Simulation summary

- Fe2CoRh [P4/mmm]: PBE magnetization M 2.17 μB per atom
- Co2As3P3 [R-3]: r²SCAN mass density 5.76 g cm⁻³, formation energy ΔE_cp relative to the most competing phases 36 meV atom⁻¹, cohesive energy (E_coh) 3.89 eV/atom
- Ni2Be5N2 [Immm]: PBE formation energy -0.49 eV/atom
- hexagonal perovskite barium nickelate: r²SCAN+U bulk modulus 99 GPa
- KNbF6 (potassium hexafluoroniobate) [F-43m]: PBE0 calculated electronic band gap 8.67 eV
- LiAsTeS [Cm]: r²SCAN+D4 magnetization M 0.00 μB per atom
- Cs2LiAuCl6 [I4/mmm]: r²SCAN+rVV10 magnetization M 0.00 μB per atom
- AuTaCl7 [P1], nonmagnetic calculation: r²SCAN+D4 calculated minimum vertical gap between the valence and conduction bands 1.50 eV
- NaMn4AsSe3 [Pmm2]: r²SCAN formation energy -0.82 eV/atom
- EuSO4 (europium(II) sulfate) [Cmcm]: r²SCAN+rVV10 mass density 4.84 g cm⁻³, formation energy ΔE_cp relative to the most competing phases 21 meV atom⁻¹, cohesive energy (E_coh) 5.21 eV/atom [lab value: EuSO4 (BaSO4 type, Pnma): density 5.38 g/cm³ (X-ray diffraction)]
- arsenopyrite iron arsenic sulfide: PBE average volume per atom 14.4 A^3/atom [lab value: volume 14.62 Å³/atom (diffraction)]
- AgFeO3 [P4/mbm]: r²SCAN site magnetic moment (max.) 2.92 μ_B, magnetization 0.68 T, magnitude of the spin polarisation of the Fermi-level density of states 46 %, E(lowest non-FM order) − E(FM) 6 meV per magnetic atom